First-principles data

Calculations on Fe<sub>3</sub>Co<sub>2</sub>Ni(11-20) (space group P3m1) (thickness t = 6.1 Å) with r2SCAN meta-GGA (remark: not the ground state) yield a net moment of 2.21 μB/atom.

With HISS, we obtain for Sn substituting for As in As2O3 (space group C2) (1 in 12) a calculated widest gap near the Fermi level of 3.152 eV, a calculated gap between filled and empty levels of 1.669 eV, a net spin moment of the cell of 1 μB and a largest spin moment on one atom of 0.142 μB. In the lab, undoped As2O3 (phase not stated) shows a band gap of 4.0 eV (approximate value).

Calculations on the (11-20) surface of Ti2CoNi2Si4 (space group P3m1) (3.8 Å film) with HSE06 hybrid DFT (remark: doubtful: it includes the strain energy of another functional's geometry) yield a surface energy of 2.10 J/m2.

With BLYP, we obtain for a neutral missing Mo atom (v<sub>Mo</sub>) (site 3 of 3) in W<sub>4</sub>Mo<sub>3</sub>CrC<sub>8</sub> (space group Amm2) (32-atom host supercell, chemical potentials taken from the elemental phases) (remark: doubtful: it includes the strain energy of another functional's geometry) a defect formation energy of 4.57 eV.

Calculations on UCuBi<sub>2</sub> (space group P4/nmm) with WC (remark: not the ground state) yield a density of states within about 0.2 eV of the Fermi level of 2.029 states/eV per atom, a spin polarisation near the Fermi level of 85.14 % and a largest spin moment on one atom of 2.200 μB.

Calculations on a (010) film of Ca2PbSnO6 (about 12 Å thick (on the ordered crystal's own axes), with Se for the outermost O) with r2SCAN meta-GGA yield an ionization energy of 6.59 eV.

Calculations on 2H epsilon-GaSe with HSE06+D3(BJ) yield a calculated widest gap near the Fermi level of 1.811 eV and a calculated gap between filled and empty levels of 1.811 eV. Measurements on it find a band gap of 2.03 eV (300 K, quoted from Bube 1960).

Calculations on Au4Mg2SiGeS6Se2 (space group Cm) with DFT (PBEsol) (remark: doubtful: it relaxed to a cell whose proportions differ from the given one's by over 8%) yield a hole mass (harmonic mean over directions) of 0.489 m_e and an energy of mixing from Au2MgSiS3Se and Au2MgGeS3Se in the Cm structure of 0.620 meV/atom.

With rev-vdW-DF2, we obtain for ZrSnS2Se2 (space group Cm) a volume of 24.5 Å³/atom.

Calculations on GaAl3N3P (space group Pm) with DFT (PBEsol) yield a calculated widest gap near the Fermi level of 0.281 eV and a calculated gap between filled and empty levels of 0.281 eV.

Calculations on Ba<sub>6</sub>Cu<sub>3</sub>Al<sub>2</sub>Ga<sub>19</sub> (space group P2) (distant pair) with HSE06 hybrid DFT (remark: doubtful: it includes the strain energy of another functional's geometry) yield an interaction energy of the pair (negative for attraction) of 0.123 eV.

With DFT (PBEsol), we obtain for HfZr<sub>2</sub> (space group P-62m) a density of states within about 0.4 eV of the Fermi level of 1.095 states/eV per atom.

With MACE-MPA-0 (machine-learned potential), we obtain for neutral antisite vanadium on the Ga sublattice in VRh<sub>2</sub>Ga (space group P4/mmm) (32-atom host supercell, chemical potentials taken from the elemental phases) a defect formation energy of 0.93 eV.

Calculations on Rh<sub>3</sub>Pt(100) (space group I4/mmm) (thickness t = 3.8 Å) with vdW-DF-C09 (remark: doubtful: it includes the strain energy of another functional's geometry) yield a surface energy of 3.01 J/m2.

With SevenNet-l3i5 (machine-learned potential), we obtain for Co<sub>2</sub>Pt<sub>3</sub>Ni (space group P4/mmm) a bulk modulus of 226 GPa.

Calculations on CsAlTe2 (space group C2/c) with PET-OMAD-S (machine-learned potential) yield a volume of 39.4 Å³/atom.

Calculations on ScZr<sub>4</sub>N<sub>5</sub>(110) (space group I4/m) (thickness t = 20.3 Å) with DFT-LDA yield a work function of 2.70 eV.

With DFT (PBEsol), we obtain for a neutral missing Mn atom (v<sub>Mn</sub>) in Mn<sub>2</sub>Al<sub>5</sub> (space group R-3m) (cell size N<sub>atoms</sub> = 28) a density of states within about 0.4 eV of the Fermi level of 0.464 states/eV per atom.

Calculations on BaInP (space group Pnma) with SG4 (remark: doubtful: it includes the strain energy of another functional's geometry) yield an energy of formation of -0.75 eV/atom.

With DFT-LDA, we obtain for Si substituting for Ga (site 1 of 2) in Ga3AlP4 (space group C2221) (1 in 12) (remark: doubtful: it includes the strain energy of another functional's geometry) a substitution energy of 1.34 eV.

Calculations on Cu<sub>2</sub>O<sub>3</sub>(110) (space group Fdd2) (thickness t = 11.2 Å) with mBEEF (remark: doubtful: the gap is so narrow that the bands may be crossed or inverted) yield a calculated band gap of 0.11 eV.

Calculations on Ta<sub>11</sub>CdS<sub>24</sub> (space group P-62m) with HSE06+D3(BJ) yield a density of states within about 0.4 eV of the Fermi level of 0.383 states/eV per atom.

Calculations on Ca<sub>5</sub>Se<sub>4</sub>Te(001) (space group I4/m) (thickness t = 6.0 Å) with DFT (PBEsol) yield an ionization energy of 4.94 eV.

With HSE06 hybrid DFT, we obtain for AsAgSe2 (space group R-3m) a calculated band gap of 0.37 eV. Experimentally, AsAgSe2 (rocksalt (B1), Fm-3m) has a band gap of 0.9 eV.